TiWGe (space group P4/nmm) was studied in mBEEF, where its volume equals 15.8 Å³/atom.
VCu3 (space group Pmmn) was studied in SOGGA11, where its volume equals 13.2 Å³/atom.
In experiments on unstrained MnPd (Pm-3m), the volume is 15.63 Å³/atom (diffraction). CsCl-type MnPd (-3% biaxial strain parallel to (111)) was studied in WC (remark: not the ground state), where its volume equals 14.0 Å³/atom.
MoRh3Al2 (space group P4/mmm) (under uniaxial strain of +0.75% in the [001] direction) was studied in DFT-PBEsol, where its volume equals 13.5 Å³/atom.
In experiments on C8H32B6CrO2 (P21/c), the volume is 8.84 Å³/atom (193 K, diffraction). C8H32B6CrO2 (space group P21/c) was studied in rVV10 (remark: not the ground state; doubtful: the run may have ended in a false, metastable or unconverged electronic or spin state), where its volume equals 7.9 Å³/atom.
NiZnC4N4 (space group P42/mcm) was studied in DFT-PBEsol, where its volume equals 17.7 Å³/atom.
Ti5Pb3 (space group P6_3/mcm) was studied in SevenNet-0 (machine-learned potential), where its volume equals 20.3 Å³/atom.
Within DFT-PBEsol, MgPb4S5 (space group R-3m) is found to have a volume of 24.0 Å³/atom.
Within rev-vdW-DF2, Ga3B4N4P3 (space group R3m) is found to have a volume of 11.4 Å³/atom.
Within PET-OMat-S+D3(BJ) (machine-learned potential), TiSn2PtSe8 (space group P2/m) (remark: doubtful: it relaxed to a cell whose proportions differ from the given one's by over 8%) is found to have a volume of 23.2 Å³/atom.
Ti3GaN (space group Cmcm) was studied in DFT-HSE06, where its volume equals 13.4 Å³/atom.
Ta3Ti5 (space group R32) was studied in DFT-r2SCAN, where its volume equals 17.6 Å³/atom.
Within PET-OMat-S (machine-learned potential), ordered PbS0.75Te0.25 (space group C2/m) is found to have a volume of 29.0 Å³/atom.
Pd2AuIn (space group P42/mmc) was studied in PET-OMat-S (machine-learned potential), where its volume equals 17.3 Å³/atom.
PbNbNO2 (space group P4/mmm) (under 3 GPa pressure) was studied in DFT (LDA), where its volume equals 12.8 Å³/atom.
Within DFT-r2SCAN, BeZn3Se4 (space group P-43m) is found to have a volume of 21.3 Å³/atom.